Formula & Symmetry & measured & Theory & Heat of formation [eV per atom] \\
\hline
cubic Ba$_{3}$MoO$_{6}$ (barium molybdenum oxide) & Fm-3m, No. 225 & - & BEEF-vdW & -2.53 \\
orthorhombic vanadia & Pbcm, No. 57 & V2O5 (Pmmn): formation enthalpy -1551 kJ/mol (powder, 298 K, standard enthalpy quoted from the CRC Handbook) & r²SCAN+rVV10 & -2.48 \\
orthorhombic KNaTe (potassium sodium telluride) & Pnma, No. 62 & - & r2SCAN & -1.22 \\
SrGaSbO & R3m & - & r2SCAN & -1.66 \\
hexagonal PdAs (palladium arsenide) & P6$_{3}$/mmc, No. 194 & - & PBEsol & -0.32 \\
NaBBr4 & I41/a & - & r²SCAN+rVV10 & -0.90 \\
rhombohedral arsenious acid & R3, No. 146 & - & r²SCAN+rVV10 & -1.13 \\
LaGaH6 & R-3 & - & r²SCANh & -0.30 \\
NaLiSO4 & I-4 & - & r2SCAN & -1.99 \\
rhombohedral lanthanum gallate & - & - & HSE06 & -2.79 \\
trigonal CdSb$_{2}$O$_{6}$ & P-31m, No. 162 & - & r²SCAN+rVV10 & -1.60 \\
orthorhombic Sb$_{2}$OF$_{4}$ & Imm2, No. 44 & - & r²SCAN+D3 & -2.17 \\
cubic ZrCu$_{2}$Zn intermetallic & Fm-3m, No. 225 & - & PBEsol & -0.25 \\
orthorhombic CsBeAs (cesium beryllium arsenide) & Imma, No. 74 & - & r2SCAN & -0.56 \\
triclinic Ta$_{2}$H$_{7}$SiAs$_{3}$O$_{18}$ & P1, No. 1 & - & r2SCAN & -1.76 \\
monoclinic NaLiV$_{2}$O$_{6}$ (sodium lithium vanadium oxide) & C2/c, No. 15 & - & r2SCAN & -2.52 \\